Calculated properties

Task: estimate the DD-RSH-CAM result for Pb8 S3 Se3 Te2 (#6) (remark: doubtful: the cell's symmetry or starting geometry may have kept it from a lower structure).
Answer: computed largest energy gap near the Fermi level 0.697 eV and computed energy gap between occupied and unoccupied states 0.697 eV

Q: What does GW (G0W0 from r2SCAN) give for Li1 Se2 Tl1 (#122)?
A: The computed largest energy gap near the Fermi level is 1.782 eV and the computed energy gap between occupied and unoccupied states is 1.782 eV.

Q: What does hybrid DFT (HSE06) give for a neutral Hg vacancy (site 2 of 3) in Hg3Zn3Se2Te4 (Cm) (36-atom cell) (remark: doubtful: the run may have ended in a false, metastable or unconverged electronic or spin state)?
A: The computed largest energy gap near the Fermi level is 0.666 eV and the computed energy gap between occupied and unoccupied states is 0.000 eV.

Task: estimate the DFT (PBEsol) result for Bi substituting for Sr (5-fold site) in Sr3Sn2O7 (Cmcm) (1 in 6).
Answer: computed largest energy gap near the Fermi level 2.124 eV and computed energy gap between occupied and unoccupied states 0.000 eV

Task: estimate the DD-RSH-CAM result for orthorhombic CaTiO3.
Answer: computed largest energy gap near the Fermi level 5.057 eV and computed energy gap between occupied and unoccupied states 5.057 eV
When CaTiO3 (Pnma) is measured, the band gap is 3.3 eV (powder, diffuse reflectance).

Task: estimate the DD-RSH-CAM result for the Y(Sc) defect in Sb1 Sc1 Te3 (#62) (12.5% Y) (remark: doubtful: differences from other cells or methods may come from unequal k-meshes, smearings or other settings).
Answer: computed largest energy gap near the Fermi level 1.189 eV and computed energy gap between occupied and unoccupied states 1.189 eV

Task: estimate the DFT (PBEsol) result for the Co(Ag) defect in α-AgAlO2 (1 in 7) (remark: doubtful).
Answer: computed largest energy gap near the Fermi level 0.535 eV
When undoped AgAlO2 (3-layer polytype, R-3m) is measured, the band gap is 3.2 eV (powder, diffuse reflectance).

Task: estimate the DD-r2SCANH result for Al1 La3 Mg1 S7 (#173).
Answer: computed largest energy gap near the Fermi level 3.829 eV and computed energy gap between occupied and unoccupied states 3.829 eV

Q: What does r2SCAN0 give for the Ca(Te)^{×} defect in Ca1 Sr1 Te4 (#125) (24-atom cell)?
A: The computed largest energy gap near the Fermi level is 1.788 eV and the computed energy gap between occupied and unoccupied states is 1.788 eV.

Task: estimate the RS-DDH result for Au3VSe4 (P-43m).
Answer: computed largest energy gap near the Fermi level 1.249 eV and computed energy gap between occupied and unoccupied states 1.249 eV

Task: estimate the hybrid DFT (HSE06) result for the V(Se)^{×} defect in Cs1 Cu1 Se1 (#63) (36-atom cell).
Answer: computed largest energy gap near the Fermi level 2.023 eV and computed energy gap between occupied and unoccupied states 2.023 eV

Task: estimate the hybrid DFT (HSE06) result for the P(Se) defect (site 3 of 5) in Cd7 Se5 Te3 Zn1 (#156) (1 in 15) (remark: doubtful).
Answer: computed largest energy gap near the Fermi level 0.965 eV

Q: What does DFT (PBEsol) give for the Zn(Cd) defect in Cd1 Mg1 Se2 (#26) (1 in 8)?
A: The computed largest energy gap near the Fermi level is 1.532 eV and the computed energy gap between occupied and unoccupied states is 1.532 eV.

Q: What does DFT (PBEsol) give for a neutral Au-on-Te antisite (next to 1 Au) in BaLaAuTe3 (P21/m) (24-atom cell)?
A: The computed largest energy gap near the Fermi level is 0.268 eV and the computed energy gap between occupied and unoccupied states is 0.000 eV.

Q: What does DFT (r2SCAN) give for YCuSnS3 (Ama2)?
A: The computed largest energy gap near the Fermi level is 1.551 eV and the computed energy gap between occupied and unoccupied states is 1.551 eV.

Task: estimate the SCAN0 result for a neutral Th interstitial in Rb2CaThSe4 (P2/m) (32-atom cell) (remark: doubtful: the moment doesn't fit the electron count, so bands are partly filled on this k-mesh).
Answer: computed largest energy gap near the Fermi level 2.338 eV, computed energy gap between occupied and unoccupied states 0.000 eV, total spin magnetic moment of the cell 1 Bohr magnetons and highest spin moment of any atom 0.189 Bohr magnetons